Calculated properties

At the DFT (PBE) level, ordered Hf₀.₂₅Zr₀.₇₅ in No. 44 shows a density ρ of 8.104 g cm⁻³, a mean NN distance of 3.166 Å, a lattice parameter a of 3.227 Å, a lattice constant b of 10.28 Å, a lattice parameter c of 5.587 Å and a mean bond length at the Hf site for 12-fold coordination of 3.198 Å.
At the DFT-LDA level, a Pb(Ga) center in GaAlO₃ in No. 155 (on 1 of 8 sublattice sites) shows a cell spin magnetic moment of 0.925 μB and a largest on-site spin moment of 0.224 μB.
At the DFT-LDA level, a two-dimensional crystal of Ge₂Al₂S₅ in No. 164 (2L) (remark: doubtful) shows an electron work function of 5.56 eV.
At the MACE-MPA-0 (machine-learned potential) level, a Li(Mg) center (site 1 of 3) in Mg₇Ti in No. 187 (on 1 of 21 sublattice sites) shows a substitution energy of 0.10 eV.
According to WC, the Rh₃Si₂ (0001) surface in No. 164 (10.1 Å thick film) (remark: doubtful: it includes the strain energy of another functional's geometry) has a specific surface energy of 1.93 J/m2.
At the DFT (PBEsol) level, a neutral V(Zn) center (site 1 of 2) in Sc₃Zn₂InO₈ in No. 8 (supercell of 28 atoms) shows a cell spin magnetic moment of 2 μB and a largest on-site spin moment of 0.474 μB.
At the DFT (PBE) level, the NaCl-type NaBr (0 0 1) surface (15.1 Å thick film) shows a mean NN distance of 2.982 Å, a geometric slab thickness excluding atomic radii of 12.18 Å and a minimum atomic pair distance r_min of 2.939 Å.
At the optB88-vdW level, WMoS2Se2 in Pm (remark: doubtful: it includes the strain energy of another functional's geometry) shows an E_f of -0.80 eV/atom.
According to PBE+D3(BJ), P substituting for S (site 4 of 4) in NbWMo2S8 in Pmm2 (1 in 16) has a lattice parameter a of 3.190 Å, a lattice constant b of 11.88 Å, a lattice parameter c of 5.537 Å, a mean dopant-site bond length (CN = 3) of 2.433 Å and a relative variation of the volume per atom of -0.418 %.
At the DFT (r2SCAN) level, the (010) surface of Ta2AsP in Imm2 (3.4 Å film) shows an IP of 4.95 eV.
At the MACE-MPA-0+D3(BJ) (machine-learned potential) level, wurtzite InP shows an average volume per atom of 25.9 A^3/atom. In the lab, InP (F-43m) shows a volume of 25.27 Å³/atom (diffraction).
At the DFT (PBEsol) level, the (100) surface of In2AlNAs2 in Imm2 (3.8 Å film) shows a theoretical bandgap energy of 0.74 eV.
According to DFT (PBEsol), scheelite-type BaWO₄ in No. 88 has a bulk elastic modulus of 63 GPa. When BaWO4 (I41/a) is measured, the bulk modulus is 57 GPa.
At the DFT (PBEsol) level, a Ni(Cu) center in CuIrAl in No. 47 (on 1 of 8 sublattice sites) shows a lattice parameter a of 2.776 Å, a lattice constant b of 4.102 Å, a lattice parameter c of 4.213 Å, a mean dopant-site bond length (CN = 10) of 2.686 Å and a relative variation of the volume per atom of -0.387 %.
At the PBE+D3(BJ) level, a two-dimensional crystal of MoSSe in No. 164 (4L) shows a cleavage energy of 0.53 J/m2.
At the PET-MAD-S 1.6 (machine-learned potential) level, the B2 RuAl (1 1 0) surface in No. 221 (6.3 Å thick film) shows a specific surface energy of 2.45 J/m2.